Computed values

| compound | space group | system | method | remark | result | experiment |
|---|---|---|---|---|---|---|
| Ti3MoSi4 | Pmmm, #47 | ε_biaxial = -1.5%, strain plane (010) in the ordered-cell basis | optB86b-vdW | - | DOS near E_F (about ±0.4 eV) 0.607 states/eV per atom | - |
| ordered Sn0.25Ge0.75 (11-20) | P3m1, #156 | hydrogen-terminated film, 6.2 Å thick | PBEsol | - | conduction band minimum below the vacuum level 3.23 eV | - |
| InCu3O2 | R-3m | - | SevenNet-0 (machine-learned potential) | doubtful: it relaxed to a cell whose proportions differ from the given one's by over 8%; without LO-TO splitting | maximum zone-center phonon frequency (no LO-TO splitting) 571 cm^-1 | - |
| ZrNCl (zirconium nitride chloride) | R-3m, #166 | two-dimensional structure, 1-layer-thick film | r²SCAN | - | calculated energy gap 2.21 eV | bulk ZrNCl (R-3m): band gap = 2.5 eV |
| BiSb3Se3Te3 | Cm, #8 | two-dimensional structure, 1-layer-thick film | PET-OMAD-S+D3(BJ) (machine-learned potential) | - | formation energy -0.06 eV per atom | - |
| TiSe2 (titanium diselenide) | - | two-dimensional structure | optB88-vdW | - | DOS near E_F (about ±0.4 eV) 0.286 states/eV per atom | - |
| ZrCuSn2 (100) | P4/nmm, #129 | t_film = 6.2 Å | vdW-DF-C09 | - | work function φ 4.14 eV | - |
| TiNiSi2 (001) | Pmmn, #59 | t_film = 4.8 Å | PBEsol | - | work function φ 3.95 eV | - |
| InSi2TaO8 | I-4m2, #119 | Pb incorporated on the In sublattice, on 1 of 4 sublattice sites | optB86b-vdW | - | net spin magnetisation per cell 0.925 Bohr magnetons; max. atomic spin moment m_s 0.306 Bohr magnetons | - |
| WMo2TaN4 | P-6m2 | neutral W-on-Mo antisite, 32-atom cell, from the pure elements | LDA | doubtful: it includes the strain energy of another functional's geometry | energy of formation 0.47 eV | - |
| W3Ge2Si4 | Fmm2, #42 | neutral Si vacancy (next to 2 Ge, 3 Si and 5 W), 27-atom simulation cell, with respect to the elemental phases | MACE-MPA-0 (machine-learned potential) | - | energy of formation 1.58 eV | - |
| In4Al2N5P | Cm, #8 | Zn incorporated on the Al sublattice (site 2 of 2), on 1 of 4 sublattice sites | PET-OMAD-S (machine-learned potential) | - | ΔE_sub 2.23 eV | - |